Compound & Space group & Method & Volume [Å3/atom] & experiment \\
\hline
MgB2C2N2 & P-3m1 & DFT (r2SCAN) & 6.7 & - \\
TlBa$_8$InSb$_6$O$_{24}$ & I-4m2 & r2SCAN+rVV10 & 14.8 & - \\
Be$_3$Ta$_2$N$_4$ & P-6m2 & DFT (r2SCAN) & 8.6 & - \\
Nb$_{12}$ZnSb$_3$ & Fm-3 & revTPSS & 17.9 & - \\
Bi$_3$InS$_6$ & R3m & HSE06+D3 & 23.8 & - \\
Ra$_2$TiSi$_2$O$_8$ & P4bm & DFT (r2SCAN) & 15.3 & - \\
AgHg$_3$ & P-6m2 & DFT (LDA) & 19.8 & - \\
CuSc$_2$AsS$_2$ & R3m & HSEsol & 18.5 & - \\
B1 Mo1 O4 & I4_1/amd & r2SCANh & 8.7 & - \\
bixbyite Y$_2$O$_3$ & - & DFT (r2SCAN) & 14.9 & volume 15.07 Å³/atom (298 K, diffraction) \\
MnGaO$_3$ & Pmma & DFT (r2SCAN) & 11.0 & - \\
K$_2$MgH$_4$ & I4/mmm & r2SCAN+rVV10 & 15.3 & volume 15.82 Å³/atom (diffraction) \\
Ag$_2$PdO$_2$ & Immm & HSE06+D3 & 13.2 & volume 13.56 Å³/atom (diffraction) \\
KBa$_2$P & R-3m & DFT (r2SCAN) & 56.8 & - \\
LiCu2Si & Fm-3m & DFT (r2SCAN) & 11.6 & volume 12.04 Å³/atom (diffraction) \\
Sr$_4$SbNSe & I4mm & hybrid DFT (HSE06) & 29.9 & - \\